Calculated properties

We ran DFT (r2SCAN) on Fe<sub>3</sub>Zn<sub>5</sub> intermetallic (Cmmm, #65) and found that its formation energy is -0.01 eV per atom.
We ran DFT (r2SCAN) on FePd<sub>12</sub>Ag<sub>3</sub> intermetallic (P4/mmm, #123) and found that its states at the Fermi level per eV per atom of its element (Fe 3d) is 0.71, its states at the Fermi level per eV per atom of its element (Pd 4d) is 1.01 and its states at the Fermi level per eV per atom of its element (Ag 4d) is 0.090.
When V<sub>5</sub>FeRu<sub>6</sub> intermetallic (Cmmm, #65) is calculated with DFT (r2SCAN), the site moments (Fe) is 3.31 μB.
When lanthanum platinum telluride (La<sub>2</sub>Pt<sub>2</sub>Te) (P4/mbm, #127) is calculated with r2SCAN+rVV10, the wavelength (dip in reflectance) is 490 nm and the reflectance (dip in reflectance) is 43 %.
When lithium peroxide (P4<sub>2</sub>/mnm, #136) is calculated with DFT (r2SCAN), the gap slope with pressure is 14.4 meV/GPa, the calculated gap slope with log volume is -0.74 eV, the calculated least direct gap slope with log volume is -0.90 eV and the hydrostatic bulk modulus is 51.5 GPa. In experiments on Li2O2 (P63/mmc), the bulk modulus is 94.77 GPa (powder, synchrotron XRD in a diamond anvil cell to 57 GPa).
When C<sub>4</sub>H<sub>12</sub>Cu<sub>3</sub>Mo<sub>2</sub>N<sub>2</sub>O<sub>10</sub> (P-1, #2) is calculated with r2SCAN+U+rVV10, the volume is 8.9 Å³ per atom. When it is measured, the volume is 9.09 Å³/atom (150 K, diffraction).
We ran DFT (r2SCAN) on ordered Sr<sub>0.5</sub>Ca<sub>0.5</sub>Zn (R3m, #160) and found that its volume is 31.7 Å³ per atom.
When Sn2As2Te5 (P-3m1) is calculated with r2SCAN+rVV10, the elastic constant (C11) is 89.6 GPa, the elastic constant (C12) is 23.3 GPa, the elastic constant (C13) is 27.4 GPa, the elastic constant (C33) is 42.5 GPa, the elastic constant (C44) is 39.0 GPa and the elastic constant (C14) is -18.4 GPa.
When yttrium silver silicide (Y<sub>3</sub>Ag<sub>4</sub>Si<sub>4</sub>) (Immm, #71) is calculated with DFT (r2SCAN), the elastic constant (C11) is 184 GPa, the elastic constant (C12) is 70.6 GPa, the elastic constant (C13) is 52.3 GPa, the elastic constant (C22) is 169 GPa, the elastic constant (C23) is 61.0 GPa and the elastic constant (C33) is 195 GPa.
We ran DFT (r2SCAN) on magnesium chromium boride (MgCrB<sub>4</sub>) (I-4m2, #119) and found that its absorption of a small sphere in water (400 to 700 nm) is 13 μm²/μm³ and its absorption of a small sphere in water (700 to 1350 nm) is 6.5 μm²/μm³.
We ran DFT (r2SCAN) on MnIrZn<sub>2</sub> intermetallic (I4/mmm, #139) and found that its site moments (Mn) is 3.90 μB and its site moments (Ir) is 0.32 μB.
We ran DFT (r2SCAN) on CdO (P3m1) and found that its bulk modulus is 107 GPa. Experimentally, CdO (monteponite, Fm-3m) has a bulk modulus of 148 GPa (298 K, isothermal, K' fixed at 4).
When (C<sub>2</sub>H<sub>10</sub>N<sub>2</sub>)(C<sub>4</sub>H<sub>2</sub>O<sub>4</sub>) (P-1, #2) is calculated with r2SCAN+rVV10, the shear modulus is 8.2 GPa, the Young's modulus is 22.5 GPa, the Poisson ratio is 0.37, the density is 1.54 g/cm³, the hydrostatic bulk modulus is 24.3 GPa and the universal anisotropy index is 8.1.
We ran DFT (r2SCAN) on K2PuO4 (I4/mmm) and found that its distance to the next valence band of its spin is 0.82 eV.
We ran r2SCAN shifted to the HSE06 gap on BGGS (P1, #1) and found that its onset of direct absorption at 1 per μm is 4.00 eV, its calculated onset above band gap is 0.15 eV, its onset of direct absorption at 10 per μm is 4.15 eV, its direct absorption at 589 nm is 0.00 per μm and its efficiency of an ideal solar cell 0.5 μm thick by direct absorption is 0.0 %.
When V<sub>4</sub>NiRh<sub>4</sub> intermetallic (I4/mmm, #139) is calculated with DFT (r2SCAN), the nearest neighbours (V–Rh) is 2.58 Å and the nearest neighbours (Ni–Rh) is 2.60 Å.
We ran r2SCAN+U on Bi2NiMnO6 (P21/c) and found that its log moment slope with log volume is 0.23 and its hydrostatic bulk modulus is 134 GPa.
When Ca(HSeO<sub>4</sub>)<sub>2</sub>·H<sub>2</sub>O (P2<sub>1</sub>/c, #14) is calculated with r2SCAN+rVV10, the field gradient Vzz (Ca) is -1.76 ×10²¹ V/m², the field gradient's asymmetry (Ca) is 0.61, the quadrupole coupling size (Ca) is 1.74 MHz and the highest NQR line (Ca) is 0.358 MHz.
We ran r2SCAN+rVV10 on Ba5Bi2O2 (C2/m) and found that its electron effective mass is 0.95 electron masses.
We ran DFT (r2SCAN) on lanthanum nickel aluminum germanide (La<sub>3</sub>NiAl<sub>3</sub>Ge<sub>2</sub>) (P-62m, #189) and found that its log moment slope with log volume is 4.18 and its hydrostatic bulk modulus is 72.6 GPa.
We ran DFT (r2SCAN) on actinium plutonium oxide (AcPuO<sub>5</sub>) (Immm, #71) and found that its nearest neighbours (Pu–O) is 1.87 Å and its nearest neighbours (Ac–O) is 2.49 Å.
We ran DFT (r2SCAN) on Ti<sub>2</sub>Ag intermetallic (I4/mmm, #139) and found that its elastic constant (C11) is 210 GPa, its elastic constant (C12) is 42.0 GPa, its elastic constant (C13) is 109 GPa, its elastic constant (C33) is 149 GPa, its elastic constant (C44) is 80.4 GPa and its elastic constant (C66) is 28.5 GPa.
When Ca<sub>3</sub>RuGa<sub>3</sub> intermetallic (C2/m, #12) is calculated with DFT (r2SCAN), the elastic constant (C44) is 30.6 GPa, the elastic constant (C55) is 23.3 GPa, the elastic constant (C66) is 32.7 GPa, the elastic constant (C15) is -3.6 GPa, the elastic constant (C25) is 2.5 GPa and the elastic constant (C35) is -3.4 GPa.
When C<sub>24</sub>H<sub>26</sub>Cl<sub>14</sub>N<sub>4</sub>Si (C2/m, #12) is calculated with hybrid DFT (HSE06), the calculated least direct gap is 3.88 eV and the calculated band gap with spin-orbit coupling is 3.87 eV.
We ran DFT (r2SCAN) on Gd<sub>3</sub>Pt intermetallic (Pnma, #62) and found that its magnetisation is 2.40 T and its spin polarisation at Fermi level is 20 %.
We ran DFT (r2SCAN) on LaPdAuSi2 (I-4m2) (remark: metallic, and in good metals electrons carry most of the heat) and found that its bulk over shear modulus is 2.13, its longitudinal sound speed is 4.79 km/s, its transverse sound speed is 2.58 km/s, its mean sound speed is 2.88 km/s, its Debye temperature is 322 K and its minimum lattice thermal conductivity is 0.78 W/(m K).
When Cr<sub>3</sub>FeNi<sub>12</sub> intermetallic (P4/mmm, #123) is calculated with DFT (r2SCAN), the electrons per atom (filled shells, Cr 3d) is 5.1, the band centre from the Fermi level (filled shells, Cr 3d) is -2.24 eV, the electrons per atom (filled shells, Fe 3d) is 6.6, the band centre from the Fermi level (filled shells, Fe 3d) is -3.74 eV, the electrons per atom (filled shells, Ni 3d) is 8.8 and the band centre from the Fermi level (filled shells, Ni 3d) is -2.23 eV.
When francium sodium chloride (Fr<sub>2</sub>Na<sub>3</sub>Cl<sub>5</sub>) (Immm, #71) is calculated with r2SCAN+rVV10 shifted to the HSE06 gap, the refractive index at long wavelengths is 1.59, the electronic permittivity is 2.54, the refractive index at 589 nm is 1.61, the birefringence at long wavelengths is 0.008, the birefringence at 589 nm is 0.010 and the Abbe number is 48.
We ran DFT (r2SCAN) on HfVMn4 (R3m) and found that its magnetic moment is 0.65 μB per atom.
We ran hybrid DFT (HSE06) on indium gallium zirconium bromide (InGaZrBr<sub>6</sub>) (P-31c, #163) and found that its calculated least direct gap is 2.34 eV and its calculated band gap with spin-orbit coupling is 2.23 eV.
When Fr4Ca3H10 (I4/mmm) is calculated with DFT (r2SCAN), the nearest neighbours (Ca–H) is 2.28 Å and the nearest neighbours (Fr–H) is 3.26 Å.
We ran DFT (r2SCAN) on ScAuGa intermetallic (P-6m2, #187) and found that its electrons per atom (filled shells, Sc 3d) is 1.8, its band centre from the Fermi level (filled shells, Sc 3d) is -2.23 eV, its electrons per atom (filled shells, Au 5d) is 9.5, its band centre from the Fermi level (filled shells, Au 5d) is -5.31 eV, its electrons per atom (filled shells, Ga 4s) is 1.3 and its band centre from the Fermi level (filled shells, Ga 4s) is -6.88 eV.